DFT results

| Formula | Space group | Theory | Cell volume per atom [Å3/atom] | expt. |
|---|---|---|---|---|
| KTa(AsO4)2 | P-3m1 | r2SCAN | 15.6 | - |
| Cs$_{2}$AlH$_{2}$(BH$_{4}$) | Cmcm | r2SCAN | 19.8 | - |
| EuAuP | P6$_{3}$/mmc | r2SCAN | 22.0 | volume 22.17 Å³/atom (diffraction) |
| orthorhombic samarium monoaluminate | - | PBE | 10.8 | volume 10.46 Å³/atom (diffraction) |